Computed values

crystal & symmetry & case & functional & remark & result & experimental value \\
\hline
CrNi$_{2}$S$_{4}$ & Fd$\bar{3}$m & - & SevenNet-l3i5 (machine-learned potential) & - & heat of formation -0.37 eV/atom & - \\
SiGeO$_{4}$ & I4$_{1}$md & - & GGA-PBEsol & - & average electronic part of the relative permittivity 3.873; directionally averaged long-wavelength refractive index 1.968; birefringence Δn (n$_{e}$ − n$_{o}$) 0.069 & - \\
alpha-Si$_{3}$N$_{4}$ & - & neutral $\mathrm{V_{Si}}$ center (site 2 of 2), 28-atom cell, N-rich & LAK & doubtful: it includes the strain energy of another functional's geometry & E$_{f}$ 8.38 eV & - \\
In$_{4}$PAs$_{3}$ & Pmm2 & - & GGA-PBEsol & - & V/N 27.9 Å³/atom & - \\
In5GaTe3Se3 & Cm & - & PET-OMat-S+D3(BJ) (machine-learned potential) & - & heat of formation -0.38 eV/atom & - \\
K$_{5}$Te$_{3}$ & P$\bar{1}$ & $\mathrm{P_{Te}}$ center (10-fold site), 1 in 12 & PBE0 & doubtful & M$_{tot}$ per cell 1 Bohr magnetons; largest local spin magnetic moment μ$_{spin}$ 0.679 Bohr magnetons & - \\
sphalerite ZnSe & - & - & GGA-PBE & - & unit-cell edge length a 5.733 angstrom; crystal density 5.089 g/cc; average nearest-neighbor distance 2.482 angstrom; min. internuclear distance 2.482 angstrom & a = 5.667 Å (cubic), density 5.26 g/cm³ (theoretical density) \\
(0001)-oriented hexagonal diamond Si surface & P6$_{3}$/mmc & 6.4 Å film, hydrogen-capped & HSE06@PBE & - & IP 5.12 eV & - \\
Ni & Fm-3m & Zn substituting for Ni, 1 in 27 & GGA-PBEsol & - & substitutional energy -0.46 eV & - \\
B4P3N & P-43m & - & GGA-PBEsol & - & conduction-band effective mass 0.44 m₀ & - \\
LiCuS & P42/mmc & (101) surface, 6.4 Å film & GGA-PBEsol & - & E$_{surf}$ 0.31 J/m² & - \\
(11$\bar{2}$0)-oriented AgAlO$_{2}$ surface & P6$_{3}$/mmc & 5.8 Å film & HSE06@PBE & - & calculated band gap 2.87 eV & bulk AgAlO2 (orthorhombic β, Pna21): band gap 2.95 eV \\
(010)-oriented W$_{4}$Mo surface & Fmmm & 4.5 Å film & GGA-PBE & - & work function 4.56 eV & - \\
Pb$_{4}$SnTe$_{4}$S & C2/m & - & GGA-PBEsol & - & avg. distance from Te to its 6 NNs 3.193 angstrom; avg. distance from S to its 6 NNs 3.002 angstrom & - \\
LuCu$_{5}$ & F$\bar{4}$3m & neutral $\mathrm{Cu_{Lu}}$ center, 24-atom cell & PW91 & - & mean density of states in a window of roughly ±0.4 eV centred on E$_{F}$ 0.433 states/eV per atom & - \\
TiPtSi$_{2}$ & Pmc2$_{1}$ & - & GGA-PBE & - & V/N 15.3 Å³/atom & - \\
Ga$_{4}$AlAs$_{4}$Sb & Cm & - & GGA-PBEsol & - & heat of formation -0.28 eV/atom & - \\
TaTiB4 & P6/mmm & neutral B vacancy, 24-atom cell, from the pure elements & GGA-PBE & doubtful: it includes the strain energy of another functional's geometry & E$_{f}$ 1.18 eV & - \\
CdGeN2 & P3m1 & - & GGA-PBEsol & - & heat of formation 0.22 eV/atom & - \\
CuInSe$_{2}$ & P$\bar{4}$m2 & neutral $\mathrm{V_{Se}}$ center, 32-atom cell & B3LYP & - & calculated largest eigenvalue gap in the neighborhood of the Fermi level 1.360 eV; calculated energy separation between the highest filled and lowest empty states 1.360 eV & CuInSe2 (phase not stated): band gap 1.04 eV (direct, p-type) \\
(11$\bar{2}$0)-oriented Ga$_{4}$AlP$_{5}$ surface & R3m & 3.9 Å film & HSE03 & - & IP 6.05 eV & - \\
GaAlO3 & R-3 & (11-20) surface, 9.9 Å film & HSE06@PBE & - & calculated band gap 3.88 eV & GaAlO3 (alloy, R-3c): band gap 6.45 eV (film, XPS energy-loss onset) \\
Ga2AlPAs2 & Cm & Cd substituting for Al, under -1% of biaxial strain in the (001) plane (on the ordered crystal's own axes), 25% Cd & GGA-PBEsol & - & unit-cell edge length a 12.98 angstrom; lattice constant b 3.916 angstrom; unit-cell parameter c 5.699 angstrom; average distance from the impurity site to the 4 nearest atoms 2.568 angstrom; relative change in volume per atom 1.356 % & - \\
(100)-oriented Ag$_{2}$Tl$_{2}$AsCl surface & Pmn2$_{1}$ & 9.2 Å film & GGA-PBE & - & calculated minimum direct energy gap 0.656 eV & - \\
(001)-oriented Ta$_{2}$NbGe$_{6}$ surface & C222 & 20.4 Å film & GGA-PBE & - & E$_{surf}$ 1.72 J/m² & - \\
HfTaC2 & P4/mmm & N substituting for C (next to 2 Hf and 4 Ta), 6.25% N & r²SCAN & - & unit-cell edge length a 3.218 angstrom; unit-cell parameter c 4.518 angstrom; average distance from the impurity site to the 6 nearest atoms 2.324 angstrom; relative change in volume per atom -0.150 % & - \\
TiCoAgAl & P4mm & $\mathrm{Hf_{Ti}}$ center, under -3.6% of biaxial strain in the (001) plane, 1 in 8 & GGA-PBEsol & - & unit-cell edge length a 2.738 angstrom; unit-cell parameter c 7.382 angstrom; average distance from the impurity site to the 13 nearest atoms 2.805 angstrom; relative change in volume per atom 0.704 % & - \\
TaNbW$_{2}$As$_{8}$ & Cm & - & GGA-PBE & - & mean density of states in a window of roughly ±0.4 eV centred on E$_{F}$ 0.342 states/eV per atom & - \\
(11$\bar{2}$0)-oriented Si$_{5}$CGe$_{4}$ surface & R3m & 3.8 Å film & DFT-LDA & doubtful: it includes the strain energy of another functional's geometry & E$_{surf}$ 0.86 J/m² & - \\
Ca$_{2}$WSeO$_{8}$ & I$\bar{4}$ & - & PET-OMAD-S (machine-learned potential) & - & Voigt–Reuss–Hill shear modulus 36.89 GPa; VRH-averaged elastic modulus E 96.62 GPa; highest Γ-point phonon frequency of the simulation cell 902.3 cm⁻¹; formation energy referenced to the I41/a phases of CaSeO$_{4}$ and CaWO$_{4}$ -2.906 meV per atom; Poisson's ratio (Voigt–Reuss–Hill average) 0.310; longitudinal wave speed c$_{L}$ in a polycrystal 5.075 km/s & - \\
ZrHfO$_{4}$ & Cmmm & - & GGA-PBEsol & - & unit-cell edge length a 6.827 angstrom; lattice constant b 6.842 angstrom; unit-cell parameter c 3.220 angstrom; crystal density 7.368 g/cc; average nearest-neighbor distance 2.080 angstrom; avg. distance from Hf to its 6 NNs 2.080 angstrom & - \\
HfGeSi4N8 & R3m & - & PET-OMAD-S (machine-learned potential) & - & Voigt–Reuss–Hill shear modulus 178.0 GPa; VRH-averaged elastic modulus E 433.6 GPa; elastic stiffness coefficient c$_{11}$ 527.6 GPa; elastic stiffness coefficient c$_{12}$ 137.3 GPa; elastic stiffness coefficient c$_{13}$ 116.6 GPa; elastic stiffness coefficient c$_{33}$ 509.4 GPa & - \\